At the PET-MAD-S 1.6 (machine-learned potential) level, LiAuPd₆ (space group P4/mmm) shows a volume of 15.0 A^3/atom.
Experiment gives LaCrO3 (R-3c) a volume of 11.79 Å³/atom (diffraction). According to CHGNet 0.3.0 (machine-learned potential), lanthanum chromite (LaCrO₃) (space group R3̄c) has a volume of 12.3 A^3/atom.
At the LDA level, barium cuprate (BaCuO₂) (space group P4/nmm) (remark: doubtful) shows a volume of 14.0 A^3/atom.
At the HSE06+D3 level, xenon difluoride (XeF₂) (space group I4/mmm) (at 2 GPa) shows a volume of 19.8 A^3/atom.
Measurements on CsPbF3 (Pm-3m) find a volume of 21.77 Å³/atom (diffraction). At the PBEsol+D3 level, cubic cesium lead fluoride (space group Pm3̄m) shows a volume of 21.8 A^3/atom.
At the PBEsol level, Be₃Ba₃As₂PH₃ (space group R3) (+1.6% biaxial strain in the (10-10) plane) shows a volume of 18.0 A^3/atom.
At the SCAN+rVV10 level, CePtPO (space group P4/nmm) (at 8 GPa) shows a volume of 14.8 A^3/atom.
At the MEAM (force field) level, Al₄NiTi (space group P1̄) shows a volume of 15.3 A^3/atom.
According to PET-OMat-S (machine-learned potential), VMnWReTa₄ (space group Pmm2) has a volume of 16.0 A^3/atom.
At the r2SCAN level, V₂ZnMg₃O₈ (space group R3̄m) shows a volume of 10.4 A^3/atom.
According to EAM (force field), Ta6W (space group C2/m) (+1.5% biaxial strain in the (010) plane) has a volume of 17.8 A^3/atom.
According to r2SCAN, TiIrSi (space group Pnma) (-0.5% uniaxial strain along [001]) has a volume of 14.5 A^3/atom.